DFT results

With HSE06, we obtain for CdSnSeBr2 in Cmcm a computed band-gap energy of 2.81 eV.
Calculations on BaSr4O5 in I4/mmm with HSE06 yield a computed band-gap energy of 3.65 eV.
With HSE06, we obtain for K3Au3Sb2 in R-3m a computed band-gap energy of 1.54 eV.
Calculations on SrGeOSe2 in P2_12_12_1 with r2SCAN yield a computed band-gap energy of 2.91 eV. When it is measured, the band gap is 3.16 eV (UV-vis diffuse reflectance).